First-principles data

According to r²SCAN, Ru2Rh (C2/c) (+2.4% uniaxial strain along [001]) has a DOS within ~0.2 eV of E_F of 0.860 states/eV per atom, a strain energy of 8.908 meV per atom and a σ_uniaxial (tensile > 0) of 8.788 GPa.
At the DFT-LDA level, AsGa3N2 (P3m1, No. 156) (under biaxial strain of +0.5% in the (0001) plane) shows a DOS within ~0.2 eV of E_F of 0.106 states/eV per atom.
According to GGA-PBEsol, Br6CuK2Pb (Fm-3m, No. 225) (remark: doubtful) has a DOS within ~0.2 eV of E_F of 0.184 states/eV per atom.
At the GGA-PBEsol level, N2Na4ReS (P4/mmm, No. 123) shows a DOS within ~0.2 eV of E_F of 0.181 states/eV per atom.
At the DFT-LDA level, ordered Cd0.375Zn0.625 (Pmm2, No. 25) (at a pressure of 3 GPa) (remark: doubtful: it relaxed to a cell whose proportions differ from the given one's by over 8%) shows a DOS within ~0.2 eV of E_F of 0.217 states/eV per atom.
At the DFT-LDA level, fcc Ni shows a DOS within ~0.2 eV of E_F of 1.776 states/eV per atom, a ⟨v_F⟩ of 2.698 10⁵ m/s, a spin polarisation in the vicinity of the Fermi level of -79.51 % and a max. atomic spin moment m_s of 0.638 μ_B. In experiments on Ni (Fm-3m), the ordered moment is 0.62 μB (for Ni, neutron scattering).
At the LAK level, Ag2CuNi3Sn2 (Pmm2, No. 25) (under biaxial strain of +2% in the (001) plane) shows a DOS within ~0.2 eV of E_F of 0.468 states/eV per atom.
At the r²SCAN level, Si2GeC (Cm) (-1% uniaxial strain along [010]) shows a DOS within ~0.2 eV of E_F of 0.110 states/eV per atom.